First-principles data

DFT (r2SCAN) gives Cu4CdHgSn2Te8 in Amm2 (at 8 GPa) an atomic volume of 26.8 Å³/atom. DFT (PBEsol) predicts that Ti3Fe2Ag in P4/mmm has an atomic volume of 13.8 Å³/atom. MACE-MPA-0 (machine-learned potential) predicts that BaPb5O6 in C2/m has an atomic volume of 20.0 Å³/atom. r2SCAN+D3(BJ) predicts that C6H12Se2 in P-1 (at 0.5 GPa) has an atomic volume of 9.8 Å³/atom. hybrid DFT (HSE06) predicts that K2PbCl4 in C2/m (+0.8% (001) biaxial strain) has an atomic volume of 32.7 Å³/atom. PET-OMat-S (machine-learned potential) predicts that LaY4 in Cmmm has an atomic volume of 33.6 Å³/atom. DFT (LDA) predicts that MgTiCdGa in Pmmm (-1.5% (010) biaxial strain) has an atomic volume of 16.6 Å³/atom. DFT (PBEsol) gives Sr2LaTaO6 in C2/m (-1% (001) biaxial strain) an atomic volume of 14.8 Å³/atom. rev-vdW-DF2 gives Nb4TiSe8Te2 in P3m1 an atomic volume of 22.5 Å³/atom. PET-OMAD-S+D3(BJ) (machine-learned potential) predicts that BaGeAs2O8 in C2/m (+1.6% (001) biaxial strain) has an atomic volume of 14.0 Å³/atom. DFT (PBEsol) gives SrBiFeNbO6 in R3 (-1.5% biaxial strain in the (0001) plane) an atomic volume of 12.6 Å³/atom. As measured, USn3 (Pm-3m) has a volume of 24.49 Å³/atom (diffraction). DFT (r2SCAN) predicts that USn3 in Pm-3m (remark: not the ground state; doubtful) has an atomic volume of 25.6 Å³/atom. vdW-DF-cx gives In3GaAl2As6 in Cm an atomic volume of 25.6 Å³/atom. DFT (PBEsol) gives NbGeC2 in P3m1 an atomic volume of 13.0 Å³/atom. r2SCAN+D3(BJ) predicts that C6H22Br4N2Sn in P-1 (at 3 GPa) has an atomic volume of 9.8 Å³/atom. DFT (r2SCAN) gives Nb2Mo5 in C2/m an atomic volume of 16.2 Å³/atom. BEEF-vdW predicts that HfV2SnS8 in P2/m (remark: doubtful: it relaxed to a cell whose proportions differ from the given one's by over 8%) has an atomic volume of 22.2 Å³/atom. PET-MAD-S 1.6 (machine-learned potential) gives Zn2SnGeN4 in Pmn21 (+1.5% biaxial strain in the (010) plane) an atomic volume of 12.6 Å³/atom. PET-OMAD-S+D3(BJ) (machine-learned potential) predicts that C30H20 in P-1 has an atomic volume of 9.3 Å³/atom. MEAM (force field) gives CoCu2 in P-3m1 (-1.5% (0001) biaxial strain) an atomic volume of 11.5 Å³/atom. DFT (PBEsol) predicts that CeCoSb2 in P4/nmm has an atomic volume of 21.8 Å³/atom. DFT (r2SCAN) gives MgCu5S3Te3 in P3m1 an atomic volume of 21.6 Å³/atom. DFT (r2SCAN) gives Ti3Pt4Bi4 in I-42m an atomic volume of 22.9 Å³/atom. WC predicts that BaAu2O2 in I4_1/amd has an atomic volume of 18.6 Å³/atom.